At the TPSSh level, Rb2SbSeCl5 (I4mm) shows a V/N of 33.0 Å³ per atom.
At the PET-OMAD-S+D3(BJ) (machine-learned potential) level, CBrN (P4/nmm) (at 1 GPa) shows a V/N of 19.3 Å³ per atom.
At the OFR2 level, tetragonal RbMg4PAs2 (P4/mmm) shows a V/N of 24.6 Å³ per atom.
According to MACE-MPA-0 (machine-learned potential), orthorhombic CoIn2 intermetallic (Fddd) (+1.5% uniaxial strain along [001]) has a V/N of 18.6 Å³ per atom. Experiment gives unstrained CoIn2 (Fddd) a volume of 18.46 Å³/atom (diffraction).